Compound  Space group  Case  Method  Volume per atom [Å³ per atom]  experiment
CaYPd4In2  P-6m2  -  MACE-MPA-0 (machine-learned potential)  21.2  -
ordered HfSe1.5Te0.5  Cm  at 4 GPa  r2SCAN+D3(BJ)  24.3  -
Y4Ir2AgAuC2  I4/mmm  -  PBEsol  18.8  -
Ba3O7Sr4  Immm  -  SevenNet-0 (machine-learned potential)  19.6  -
Cu2InY2  Immm  -  PBEsol  20.4  -
AuBi3Pt  P2_1/m  -  PBEsol  25.3  -
rhombohedral GeTe  -  at 1 GPa  TPSS  26.0  GeTe (Fm-3m) at ambient pressure: volume 27.27 Å³/atom (diffraction)
10H-SiC  P3m1  at 16 GPa  Tersoff (force field)  9.7  SiC (P3m1) at ambient pressure: volume 10.34 Å³/atom (diffraction)
gray Se  -  -3% isotropic strain within the (10-10) plane  rev-vdW-DF2  24.8  unstrained Se (P3221): volume 27.10 Å³/atom (diffraction)
AlB2-type B2Sc  -  -  r2SCAN  10.1  volume 10.08 Å³/atom (diffraction)
ordered Ta0.5Nb1.5CSb  P3m1  -  HSE12+SOC  15.6  -
BaLi3P3Sr2  R32  -  GAM  24.1  -
InSiTe4TlZn  I222  uniaxial strain ε = +1.5% along [100]  r2SCAN  31.2  -
Al2O4Sr  Fd-3m  -  r2SCAN  11.6  Al2O4Sr (P21): volume 13.71 Å³/atom (diffraction)
ordered Zr0.25Ti0.75Si  Cm  uniaxial strain ε = -2% along [100]  r2SCAN  15.4  -
BaS3Zr  R-3c  -  PBEsol  24.3  -